CsNaMg2P2 (P4mm) by PBEsol -> ΔHf -0.60 eV/atom
Sr6AsN (C2/m) by PBEsol+D3(BJ) -> mean density of states in a window of roughly ±0.2 eV centred on EF 0.821 states/eV per atom
CaGa3 (Pm-3m) by MACE-MPA-0 (machine-learned potential) -> lowest zone-center optical phonon frequency (negative if imaginary) 45.73 cm-1
rhombohedral GdKTe2 (R-3m), +0.8% axial strain in the [0001] direction by HSE06 -> largest local spin magnetic moment μ_spin 7.069 μB, strain-induced change in total energy 0.268 meV/atom, uniaxial stress (tension positive) 0.296 GPa
tetragonal Ru2W2V3Ta5 (I4mm) by PBEsol -> mean atomic volume 15.4 Å3/atom
B3PAsSb (P3m1) by sX-LDA -> calculated energy band gap 0.74 eV
rhombohedral lanthanum ferrite (R-3c), -1% axial strain in the [0001] direction by r2SCAN -> spin polarization near EF -17.06 %, largest local spin magnetic moment μ_spin 4.030 μB, strain-induced change in total energy 0.966 meV/atom, uniaxial stress (tension positive) -2.332 GPa; vs experiment: unstrained LaFeO3 (Pnma): ordered moment 3.77 μB (powder, for Fe, time-of-flight neutron diffraction)
monoclinic Zr2IClBr4 (Pm) by HSE06+D3(BJ) -> ΔHf -1.74 eV/atom
triclinic AlInCdSe3Te (P1), +3.6% axial strain in the [100] direction by PET-OMat-S (machine-learned potential) -> strain-induced change in total energy 3.254 meV/atom, uniaxial stress (tension positive) 0.983 GPa
tetragonal HgAg2GeTe4 (I-4), under biaxial strain of +0.75% in the (001) plane by MACE-MPA-0 (machine-learned potential) -> mean atomic volume 33.8 Å3/atom
tetragonal TiAg2BeSe4 (I-4), under 3 GPa pressure by r2SCAN -> change in cell volume -4.368 %
tetragonal SnZn4SiO8 (I-4) by r2SCAN+D3(BJ)-ATM -> εs 11.7
rhombohedral SnSb2Te4 (R-3m), under biaxial strain of +1.2% in the (0001) plane by LDA -> mean atomic volume 31.5 Å3/atom; vs experiment: unstrained SnSb2Te4 (R-3m): volume 31.94 Å³/atom (diffraction)
tetragonal TaScY (I4mm) by PBEsol -> second-order elastic constant C13 46.13 GPa, second-order elastic constant C33 113.5 GPa, second-order elastic constant C44 33.76 GPa, direction-averaged ωp 3.399 eV, bare in-plane plasma frequency ωp,ab 3.543 eV, ħω_p,c 3.092 eV
KNO2 (C2) by GAM -> εs 4.8; vs experiment: KNO2 (phase not stated): static permittivity 25 (305 K)
trigonal TiNbTa4C3 (P3m1) by r2SCAN -> mass density 12.11 g/cm3, mean nearest-neighbour distance 2.179 Å, unit cell dimension a 3.102 Å, cell parameter along the c axis 14.83 Å, average distance from the Ti site to its 3 nearest neighbors 2.156 Å
L12 GaFe3 (Pm-3m), shear strain of +1.5% between the [001] and [110] directions by r2SCAN -> total magnetic moment per atom 1.81 μ_B/atom
tetragonal PdCo3Fe2 (P4mm) by PBEsol (remark: without LO-TO splitting) -> ω_max(Γ) 283 cm-1
hexagonal AgYSi (P63mc) by LDA -> mean density of states in a window of roughly ±0.2 eV centred on EF 0.181 states/eV per atom
tetragonal FeTi5 (P4/mmm) by MACE-MPA-0 (machine-learned potential) -> G_Hill 45.76 GPa, Young's modulus (Voigt–Reuss–Hill average) 124.0 GPa, second-order elastic constant C11 217.0 GPa, second-order elastic constant C12 91.25 GPa, second-order elastic constant C13 120.0 GPa, second-order elastic constant C33 182.2 GPa
tetragonal TaLiNa2S4 (P-42m), uniaxially strained by +2% along [100], zero transverse strain by PET-OMat-S+D3(BJ) (machine-learned potential) -> lowest zone-center optical phonon frequency (negative if imaginary) 33.01 cm-1
rhombohedral ordered In0.75Ga0.25Se (R3m), under biaxial strain of +3% in the (0001) plane by r2SCAN+D3(BJ) -> unit cell dimension a 4.070 Å, cell parameter along the c axis 49.02 Å, mass density 5.172 g/cm3, mean nearest-neighbour distance 2.626 Å, min. Ga–1NN distance 2.560 Å, maximum first-shell Ga–neighbour separation r_max 2.621 Å
trigonal V5Ti (P-3m1) by r2SCAN -> mean density of states in a window of roughly ±0.2 eV centred on EF 1.673 states/eV per atom, direction-averaged ωp 5.318 eV, bare in-plane plasma frequency ωp,ab 5.131 eV, ħω_p,c 5.673 eV, c-axis resistivity–mean free path product 4.890 10⁻¹⁶ Ω m²
orthorhombic NbW2TiC4 (Pmm2) by MACE-MPA-0 (machine-learned potential) -> lowest zone-center optical phonon frequency (negative if imaginary) 51.87 cm-1
hexagonal InCu2Sn3 (P-6m2), at the lattice parameters of Ag3Cu2In by LDA -> mean density of states in a window of roughly ±0.2 eV centred on EF 0.363 states/eV per atom
tetragonal CuLaSb (I41md) by PBEsol -> ΔHf -0.79 eV/atom
monoclinic ZnMg3Se3Te (Pm), at the lattice parameters of Cd3ZnSe3Te by HSE06 -> calculated lowest direct bandgap 2.531 eV
rhombohedral Sn2VS3Se3 (R3), under biaxial strain of +2.4% in the (0001) plane by MS-PBEl -> mean density of states in a window of roughly ±0.2 eV centred on EF 0.284 states/eV per atom
rhombohedral ZrSnCl6 (R-3), -0.8% axial strain in the [0001] direction by SOGGA (remark: without LO-TO splitting) -> ω_max(Γ) 323 cm-1
SrLaAsS (R3m) by PBEsol -> calculated energy band gap 0.55 eV
orthorhombic BiFr4AsP4 (Fmm2) by PBEsol -> orientationally averaged effective hole mass (harmonic average) 0.541 m₀, highest Γ-point phonon frequency of the simulation cell 490.3 cm-1
InAl3P2SbAs (Cm) by mBJ -> orientationally averaged effective hole mass (harmonic average) 0.309 m₀